AM05 gives rhombohedral GaLa₂Te [R-3m, #166] a mean atomic volume of 32 Å³ per atom.
PBEsol gives orthorhombic Ag₃BrI₂ [Imm2, #44] a mean atomic volume of 32 Å³ per atom.
PET-OMat-S (machine-learned potential) predicts that Sr5CaAl4 [P4/mmm] has a mean atomic volume of 34 Å³ per atom.
r2SCAN gives monoclinic BiAcK₂Se₄ [P2/m, #10] a mean atomic volume of 33 Å³ per atom.
HSE06 gives CaLaAgS2Se [Cmcm] a mean atomic volume of 25 Å³ per atom.
PBEsol predicts that orthorhombic Bi₃InNi₂ [Amm2, #38] has a mean atomic volume of 22 Å³ per atom.
r2SCAN+rVV10 predicts that tetragonal GaNi₅Se₂ [I4/mmm, #139] has a mean atomic volume of 14 Å³ per atom.
r2SCAN gives SrMg2Hg6 [Immm] a mean atomic volume of 25 Å³ per atom.
r2SCAN predicts that MnP-type molybdenum monoarsenide (+0.75% uniaxial strain along [010]) has a mean atomic volume of 16 Å³ per atom.
PET-OMAD-S (machine-learned potential) predicts that monoclinic ordered Ga₀.₁₂₅Al₀.₈₇₅P₀.₂₅As₀.₇₅ [Pm, #6] has a mean atomic volume of 22 Å³ per atom.
r2SCAN predicts that orthorhombic Ba₃Ge₂Si₂ [Immm, #71] has a mean atomic volume of 29 Å³ per atom.
r2SCAN gives tetragonal PtRbCsH₄ [I-4m2, #119] (-1% uniaxial strain along [100]) a mean atomic volume of 23 Å³ per atom.
mBEEF predicts that tetragonal AlMg₃Pd₄ [P4/mmm, #123] (P4/mmm order with 50% unlike pairs) has a mean atomic volume of 15 Å³ per atom.
r2SCAN predicts that hexagonal TaLiTe₂ [P6₃/mmc, #194] has a mean atomic volume of 23 Å³ per atom.
WC predicts that tetragonal SnMgCs₂Se₄ [I-42m, #121] has a mean atomic volume of 32 Å³ per atom.
MACE-MPA-0 (machine-learned potential) predicts that orthorhombic Al₆Mn has a mean atomic volume of 15 Å³ per atom.
LDA gives rhombohedral Sn₃GeSi₁₀ [R3m, #160] a mean atomic volume of 23 Å³ per atom.
r2SCAN50 predicts that trigonal Al₅InAs₃P₃ [P3m1, #156] (at 6 GPa) has a mean atomic volume of 21 Å³ per atom.
PBEsol predicts that trigonal NiMo₄Ru [P3m1, #156] has a mean atomic volume of 14 Å³ per atom.
r2SCAN+SOC gives rhombohedral In₄BP₅ [R3m, #160] a mean atomic volume of 23 Å³ per atom.
PBEsol gives Rb2MgIBr3 [Immm] (at 1.5 GPa) a mean atomic volume of 34 Å³ per atom.
PBEsol predicts that tetragonal InNi₂Ti₂ [P4/mbm, #127] has a mean atomic volume of 14 Å³ per atom.
HSEsol predicts that tetragonal AgMn₂Hf₃ [P4/mmm, #123] has a mean atomic volume of 17 Å³ per atom.
HISS gives monoclinic Au₃CoCa₂ [C2/m, #12] a mean atomic volume of 21 Å³ per atom.
rev-vdW-DF2 gives hexagonal CdBrI [P6₃mc, #186] (at 4 GPa) a mean atomic volume of 29 Å³ per atom.
N12 predicts that rhombohedral CuInS [R-3m, #166] has a mean atomic volume of 22 Å³ per atom.
r2SCAN+D3(BJ) gives C6H6In2Br2Se4 [P-1] (at 1 GPa) a mean atomic volume of 17 Å³ per atom.
SevenNet-l3i5 (machine-learned potential) gives V3B2 [P4/mbm] (+1.6% biaxial strain in the (001) plane) a mean atomic volume of 10 Å³ per atom. Experiment gives unstrained V3B2 (P4/mbm) a volume of 10.02 Å³/atom (diffraction).
LDA predicts that orthorhombic TaP (tantalum phosphide) [Cmcm, #63] (-1% biaxial strain in the (001) plane) has a mean atomic volume of 14 Å³ per atom.
LDA gives IrRuZnGa [F-43m] a mean atomic volume of 13 Å³ per atom.
BEEF-vdW gives rhombohedral Ru₃Al₃Ti₂ [R-3m, #166] a mean atomic volume of 15 Å³ per atom.
r2SCAN gives In3Al4P4As3 [R3m] a mean atomic volume of 24 Å³ per atom.